Calculated properties

* IrSiS (space group P21/c): r2SCAN+rVV10 volume per atom 16 Å3/atom
* YInTe2 (space group R3m): r2SCAN+rVV10 volume per atom 34 Å3/atom
* MnFeO3 (space group R3): r2SCAN+U volume per atom 10 Å3/atom
* Th6Au3Sn (space group No. 186): DFT-r2SCAN volume per atom 29 Å3/atom
* CuCr2TeSe2Cl (space group No. 76): DFT-r2SCAN volume per atom 22 Å3/atom
* NiPtS2 (space group No. 84): DFT-r2SCAN volume per atom 16 Å3/atom
* BeSO4 (anhydrous beryllium sulfate) (space group No. 218): DFT-r2SCAN volume per atom 15 Å3/atom; vs measured: BeSO4 (I-4): volume = 11.59 Å³/atom (diffraction)
* U3Ir4Ge4 (space group Immm): DFT-r2SCAN volume per atom 18 Å3/atom
* ZrCo2Be (space group No. 225): DFT-PBE volume per atom 13 Å3/atom
* Ag2RaGeS4 (space group No. 23): DFT-PBEsol volume per atom 24 Å3/atom
* TbMgAl6 (space group Fm-3m): DFT-r2SCAN volume per atom 18 Å3/atom
* CuAuIn2Te4 (space group P-421m): r2SCAN+rVV10 volume per atom 31 Å3/atom